Computed values

1. gold(III) chloride (AuCl3) (space group P21/c, #14): r2SCANh volume 28.2 Å³ per atom; vs lab value: volume = 26.81 Å³/atom (diffraction)
2. rock salt cerium monosulfide: DFT (PBE) volume 23.1 Å³ per atom; vs lab value: volume = 24.11 Å³/atom (diffraction)
3. HfMo2 (space group Fd-3m): AM05 volume 17.4 Å³ per atom; vs lab value: volume = 18.13 Å³/atom (diffraction)
4. beta-sodium ferrite: vdW-DF-cx volume 13.5 Å³ per atom; vs lab value: volume = 13.60 Å³/atom (diffraction)
5. copper (Cu): DFT (PBEsol) volume 11.3 Å³ per atom; vs lab value: volume = 11.81 Å³/atom (diffraction)
6. rock salt samarium monosulfide (space group Fm-3m, #225), 4f electrons not frozen in the core: B3LYP volume 28.0 Å³ per atom; vs lab value: volume = 23.15 Å³/atom (diffraction)
7. cubic Laves phase ZrZn2: r2SCAN meta-GGA volume 16.6 Å³ per atom; vs lab value: volume = 16.86 Å³/atom (diffraction)
8. K3Ta2AsSe11 (space group Cc): r2SCAN meta-GGA volume 28.9 Å³ per atom; vs lab value: volume = 27.78 Å³/atom (diffraction)
9. CsCu2I3 (space group Cmcm): MS2 volume 35.1 Å³ per atom; vs lab value: volume = 34.94 Å³/atom (diffraction)
10. TiNiSb (space group F-43m): MS2 volume 17.0 Å³ per atom; vs lab value: volume = 16.87 Å³/atom (diffraction)
11. indium(I) bromide (InBr) (space group Cmcm, #63): rVV10 volume 33.0 Å³ per atom; vs lab value: volume = 32.67 Å³/atom (diffraction)
12. Fe7C3 (space group Pnma, #62): rVV10 volume 9.2 Å³ per atom; vs lab value: volume = 9.31 Å³/atom (diffraction)
13. silicon tetraiodide (SiI4) (space group Pa-3, #205): DFT-LDA volume 37.5 Å³ per atom; vs lab value: volume = 42.98 Å³/atom (diffraction)
14. Na2In2SiS6 (space group Cc, #9): r2SCAN+D3 volume 24.4 Å³ per atom; vs lab value: volume = 24.43 Å³/atom (293 K, diffraction)
15. NaSc(SeO3)2 (space group Pnma): r2SCAN+D3 volume 14.0 Å³ per atom; vs lab value: volume = 14.24 Å³/atom (298 K, diffraction)
16. disilicon dinitride oxide (Si2ON2) (space group Cmc21, #36): DFT-LDA volume 11.7 Å³ per atom; vs lab value: volume = 11.70 Å³/atom (diffraction)
17. Li2ZnSnSe4 (space group Pc): DFT (PBEsol) volume 24.4 Å³ per atom; vs lab value: volume = 24.45 Å³/atom (296 K, diffraction)
18. beryllium hexaaluminate (BeAl6O10) (space group P21/c, #14): vdW-DF2 volume 9.2 Å³ per atom
19. Fe2B2O5 (space group P-1): DFT (PBEsol) volume 9.4 Å³ per atom
20. Bi7O5F11 (space group C2, #5): HSE06 hybrid DFT (remark: it relaxed far from the starting structure) volume 15.2 Å³ per atom; vs lab value: volume = 14.85 Å³/atom (293 K, diffraction)
21. Ag2In2GeSe6 (space group Cc): HSE06 hybrid DFT volume 27.4 Å³ per atom; vs lab value: volume = 25.76 Å³/atom (diffraction)
22. K2CuIn3Se6 (space group C2/c, #15): optB88-vdW volume 29.7 Å³ per atom; vs lab value: volume = 28.88 Å³/atom (293 K, diffraction)
23. Bi2I4O13 (space group P212121): PBE+D3 volume 15.9 Å³ per atom; vs lab value: volume = 15.62 Å³/atom (163 K, diffraction)
24. Heusler Ni2VSn (space group Fm-3m, #225): r2SCAN meta-GGA volume 13.6 Å³ per atom; vs lab value: volume = 13.74 Å³/atom (diffraction)